1. beta-silver aluminium oxide, under biaxial strain of -3.6% in the (001) plane, other dimensions fixed: r²SCAN calculated band gap 1.39 eV [observed: unstrained AgAlO2 (Pna21): band gap 2.83 eV]